Calculated properties

Q: What does PBEsol give for NaCl-type YbSe ((001) biaxial strain, ε = +2%) (remark: 4f levels left out)?
A: The E_strain is 8.881 meV atom⁻¹ and the ⟨σ_∥⟩ (tension positive) is 2.798 GPa.

Q: What does PET-MAD-S 1.6 (machine-learned potential) give for tetragonal Sc2LaS4Br (space group P4/mmm)?
A: The G_Hill is 15.26 GPa, the Hill Young's modulus E_H is 41.84 GPa, the elastic tensor component C11 is 85.77 GPa, the elastic tensor component C12 is 58.32 GPa, the elastic tensor component C13 is 32.72 GPa and the elastic tensor component C33 is 75.49 GPa.

Q: What does r²SCAN+rVV10 give for tetragonal ZrSiTe (space group P4/nmm) ((100) biaxial strain, ε = -0.5%) (remark: without LO-TO splitting)?
A: The ω_max(Γ) is 343 cm-1.

Q: What does r2SCAN give for epsilon-FeSi-type NiSi?
A: The mean atomic volume is 11.1 Å³/atom.
In experiments on NiSi (Pnma), the volume is 12.10 Å³/atom (diffraction).

Q: What does r2SCAN give for trigonal CuAg (space group P3m1) ((11-20) biaxial strain, ε = -1.5%)?
A: The lattice parameter along the a axis is 2.750 Å, the cell length c is 8.671 Å, the crystal density is 9.867 g/cm^3, the average nearest-neighbor distance is 2.581 Å, the shortest Cu–neighbor distance in the first coordination shell is 2.470 Å and the largest Cu–ligand distance in the first coordination shell is 2.817 Å.
As measured, unstrained CuAg (amorphous) has a density of 9.75 g/cm³ (metallic glass).

Task: estimate the PBEsol result for PbAsO3 (space group Fm-3m) (at 4 GPa).
Answer: theoretical energy band gap 0.53 eV

Task: estimate the LDA result for CuAu-ordered In0.5Ga0.5P (space group P-4m2) (remark: without LO-TO splitting).
Answer: ω_max(Γ) 347 cm-1
In experiments on In0.5Ga0.5P (alloy, F-43m), the highest zone-centre phonon is 372 cm⁻¹ (infrared transmission).

Q: What does r2SCAN give for monoclinic ordered Si0.5Ge2.5P4 (space group Pm)?
A: The mean atomic volume is 22.8 Å³/atom.

Task: estimate the PBE0@PBE result for beta-Si3N4 (space group P63/m) (+1.5% biaxial strain in the (11-20) plane).
Answer: theoretical energy band gap 6.18 eV
When unstrained Si3N4 (amorphous) is measured, the band gap is 5.0 eV (stoichiometric).

Q: What does PBE give for MnP-type NiGe ((010) biaxial strain, ε = +1.6%)?
A: The lattice parameter along the a axis is 5.488 Å, the cell parameter along the b axis is 3.405 Å, the cell length c is 5.943 Å, the crystal density is 7.853 g/cm^3, the average nearest-neighbor distance is 2.365 Å and the shortest Ni–neighbor distance in the first coordination shell is 2.365 Å.
As measured, NiGe (Pnma) has a = 5.381, b = 3.428, c = 5.811 Å (on the paper's own axes).

Q: What does PBEsol give for Chevrel-phase LiMo6Se8 (space group R-3) (-4.5% biaxial strain in the (0001) plane)?
A: The lattice parameter along the a axis is 9.080 Å, the cell length c is 11.76 Å, the crystal density is 7.207 g/cm^3, the average nearest-neighbor distance is 2.533 Å, the largest Se–ligand distance in the first coordination shell is 2.724 Å and the perpendicular strain ε_⊥ along the (0001) normal is 3.954 %.

Task: estimate the r2SCAN result for Ta5WN3 (space group Cm) (-1% biaxial strain in the (100) plane).
Answer: largest N–ligand distance in the first coordination shell 2.174 Å and perpendicular strain ε_⊥ along the (100) normal 0.852 %

Q: What does WC give for monoclinic ZnCu7 (space group P2/m) (uniaxial [100] strain of -3%)?
A: The density of states within about 0.2 eV of the Fermi energy is 0.320 states/eV per atom.

Q: What does PBEsol give for ilmenite-type ZnSnO3 (space group R-3) (+1% biaxial strain in the (0001) plane)?
A: The mean atomic volume is 11.6 Å³/atom.

Task: estimate the PBEsol result for AuAgTe4 (space group P2/c).
Answer: enthalpy of formation -0.07 eV per atom

Task: estimate the PBE result for tetragonal CSi9 (space group I-4).
Answer: enthalpy of formation 0.06 eV per atom